{"formula": "beta-Zn2(SeO3)Cl2", "measured": "volume = 18.55 Å³/atom (123 K, diffraction)", "xc": "r2SCAN+rVV10", "average volume per atom [Å3/atom]": 18}
{"formula": "YCoIn5", "sg": "P4/mmm", "xc": "r2SCAN", "average volume per atom [Å3/atom]": 22}
{"formula": "ZrCuSiAs", "sg": "P4/nmm", "xc": "r2SCAN", "average volume per atom [Å3/atom]": 16}
{"formula": "SbCl3", "sg": "P63/mmc, No. 194", "xc": "r2SCAN+D4", "average volume per atom [Å3/atom]": 32}
{"formula": "(HF)3(NF3)", "sg": "P21, No. 4", "xc": "r2SCAN+rVV10", "average volume per atom [Å3/atom]": 11}
{"formula": "NaLiAs2", "sg": "P21/c, No. 14", "xc": "r2SCAN", "average volume per atom [Å3/atom]": 22}
{"formula": "LiAg2CoF6", "sg": "P-1, No. 2", "xc": "r2SCAN+U", "average volume per atom [Å3/atom]": 13}
{"formula": "LiSc3Zn8", "sg": "Pmmm, No. 47", "xc": "r2SCAN+rVV10", "average volume per atom [Å3/atom]": 17}
{"formula": "MgIr2Ge", "sg": "Fm-3m", "xc": "r2SCAN", "average volume per atom [Å3/atom]": 14}
{"formula": "Na6As", "sg": "R-3m, No. 166", "xc": "PBEsol", "average volume per atom [Å3/atom]": 28}
{"formula": "LiCdBSe3", "sg": "Cc, No. 9", "xc": "r2SCAN+rVV10", "average volume per atom [Å3/atom]": 23}
{"formula": "ThBiSb", "sg": "I4/mmm, No. 139", "xc": "r2SCAN+rVV10", "average volume per atom [Å3/atom]": 31}
{"formula": "kesterite Cu2ZnGeS4", "xc": "r2SCAN", "average volume per atom [Å3/atom]": 19}
{"formula": "MgRhH", "sg": "I4/mmm, No. 139", "xc": "r2SCAN", "average volume per atom [Å3/atom]": 11}
{"formula": "AlVO4", "sg": "Pc, No. 7", "case": "no spin", "xc": "r2SCAN+rVV10", "average volume per atom [Å3/atom]": 10}
{"formula": "Ac2IrHg", "sg": "Fm-3m", "xc": "r2SCAN", "average volume per atom [Å3/atom]": 29}
{"formula": "RbK2CuSi4", "sg": "Ama2, No. 40", "xc": "r2SCAN", "average volume per atom [Å3/atom]": 30}
{"formula": "BaCuIrS3", "sg": "Cmcm, No. 63", "xc": "r2SCAN", "average volume per atom [Å3/atom]": 20}
{"formula": "ScNb7", "sg": "Im-3m", "xc": "r2SCAN", "average volume per atom [Å3/atom]": 18}
{"formula": "LiAsO3", "sg": "R3c, No. 161", "measured": "LiAsO3 (R-3): volume = 9.48 Å³/atom (diffraction)", "xc": "HSE06", "average volume per atom [Å3/atom]": 8}
{"formula": "padmaite (BiPdSe)", "xc": "r2SCAN+rVV10", "average volume per atom [Å3/atom]": 22}
{"formula": "CdI2-type HfTe2", "xc": "r2SCAN+rVV10", "average volume per atom [Å3/atom]": 31}
{"formula": "YHfNbH3", "sg": "P4/nmm, No. 129", "xc": "r2SCAN", "average volume per atom [Å3/atom]": 13}
{"formula": "Mn2Co3Ge", "sg": "R-3m, No. 166", "xc": "r2SCAN", "average volume per atom [Å3/atom]": 13}
{"formula": "Pb(HCO2)2", "sg": "Fmm2, No. 42", "xc": "r2SCAN", "average volume per atom [Å3/atom]": 15}
{"formula": "CsTlSb2O4", "sg": "P-1, No. 2", "xc": "r2SCAN+rVV10", "average volume per atom [Å3/atom]": 22}
{"formula": "TaPdPt2", "sg": "Pmmn", "xc": "r2SCAN+rVV10", "average volume per atom [Å3/atom]": 15}
{"formula": "CaYb2Ga2H2", "sg": "I4/mmm", "xc": "PBE", "average volume per atom [Å3/atom]": 19}
{"formula": "Cs3AuO", "sg": "R3c", "measured": "Cs3AuO (P63/mmc): volume = 37.49 Å³/atom (diffraction)", "xc": "r2SCAN+rVV10", "average volume per atom [Å3/atom]": 36}
{"formula": "NbMoC2", "sg": "P63/mmc, No. 194", "xc": "r2SCAN", "average volume per atom [Å3/atom]": 11}
{"formula": "Ge2SbTe2I3", "sg": "R3m", "xc": "r2SCAN+rVV10", "average volume per atom [Å3/atom]": 34}
{"formula": "AgFeSe2", "sg": "P-4m2, No. 115", "xc": "r2SCAN", "average volume per atom [Å3/atom]": 24}